wolframite-type GaTaO₄, ε_biax = +2.4% in the (001) plane, all other strains zero by evGW@r²SCAN -> theoretical band gap E_g 5.9 eV; vs observed: unstrained GaTaO4 (P2/c): band gap = 4.61 eV (powder, diffuse reflectance)